Within r2SCAN meta-GGA, KPuGeO5 [C2/c, monoclinic] is found to have a mean atomic volume of 15.5 Å³/atom. In3Sn4Te8 [C2/m, monoclinic] was studied in r2SCAN+rVV10, where its mean atomic volume equals 31.2 Å³/atom. La2PtGa3 [Fmmm, orthorhombic] was studied in r2SCAN meta-GGA, where its mean atomic volume equals 23.5 Å³/atom. CuGa2SeS3 [P1] was studied in r2SCAN meta-GGA, where its mean atomic volume equals 21.2 Å³/atom. Within r2SCAN+rVV10, Cs2NiMnS4 [Fddd, orthorhombic] is found to have a mean atomic volume of 28.1 Å³/atom. Within r2SCAN meta-GGA, Nb5MnRu6 [Immm, orthorhombic] is found to have a mean atomic volume of 15.5 Å³/atom. Within r2SCAN meta-GGA, Ca2Pt4Al3Ge [P-4m2, tetragonal] is found to have a mean atomic volume of 18.6 Å³/atom. Ag5InCl12 [P-1, triclinic] was studied in r2SCAN+rVV10, where its mean atomic volume equals 24.1 Å³/atom. Within r2SCAN meta-GGA, Sr2Ag6In [P-3m1, trigonal] is found to have a mean atomic volume of 23.2 Å³/atom. Within r2SCAN+rVV10, EuGa2Br8 [C2/m, monoclinic] is found to have a mean atomic volume of 33.7 Å³/atom. Y2Ir5P2 [P4/mmm, tetragonal] was studied in r2SCAN meta-GGA, where its mean atomic volume equals 16.1 Å³/atom. Ba6RhAgAu [P-31c] was studied in r2SCAN meta-GGA, where its mean atomic volume equals 47.0 Å³/atom. SrLa3Mg4 [Pmmm, orthorhombic] was studied in r2SCAN meta-GGA, where its mean atomic volume equals 32.7 Å³/atom. Na3Ca3AlSb4 [P63mc, hexagonal] was studied in r2SCAN+rVV10, where its mean atomic volume equals 29.7 Å³/atom. In experiments on Na3Ca3AlSb4 (P63mc), the volume is 30.01 Å³/atom (200 K, diffraction). Within r2SCAN meta-GGA, ScMgZn17 [R3m] is found to have a mean atomic volume of 15.1 Å³/atom. Within r2SCAN meta-GGA, La11Fe4Ge6 [C2/m] is found to have a mean atomic volume of 27.1 Å³/atom.